Sr$_3$CrN$_3$ in Cmcm; r2SCAN; cell volume per atom 18.2 A^3/atom
NdCr$_2$Si$_2$ in I4/mmm; r2SCAN; cell volume per atom 17.9 A^3/atom
Rb$_2$GeF$_4$ in Cmcm; r2SCAN; cell volume per atom 21.3 A^3/atom
Na$_3$Ce$_5$Cl$_{18}$ in P$\bar{6}$; r2SCAN+U; cell volume per atom 24.9 A^3/atom
BaCuSnSe$_3$ in P2$_1$/m; r2SCAN+rVV10; cell volume per atom 26.5 A^3/atom
CaHfIr$_2$Al in I$\bar{4}$m2; r2SCAN; cell volume per atom 20.0 A^3/atom
C$_{12}$H$_8$INO$_2$ in Fdd2; r2SCAN+rVV10; cell volume per atom 10.8 A^3/atom; vs measured: volume 11.64 Å³/atom (293 K, diffraction)
Cs2GaBSe4 in C2; r2SCAN+rVV10; cell volume per atom 31.2 A^3/atom
MoGa$_{12}$Al$_6$ in R$\bar{3}$; r2SCAN; cell volume per atom 17.7 A^3/atom
HfZrNi$_2$Ge$_4$ in P4mm; r2SCAN; cell volume per atom 16.0 A^3/atom
SrCo$_2$Si$_2$ in Fddd; r2SCAN; cell volume per atom 17.0 A^3/atom
CoZr$_2$S$_4$ in Cm; r2SCAN; cell volume per atom 19.4 A^3/atom
V$_5$Mn$_4$P$_4$ in I4/m; r2SCAN; cell volume per atom 12.2 A^3/atom
La$_6$CoNiIn$_2$ in P$\bar{1}$; r2SCAN; cell volume per atom 30.8 A^3/atom
(S8)3(AsBr3) in R3m; r2SCAN+rVV10; cell volume per atom 26.4 A^3/atom
Sr$_2$CrF$_8$ in C2/m; r2SCAN+U; cell volume per atom 14.9 A^3/atom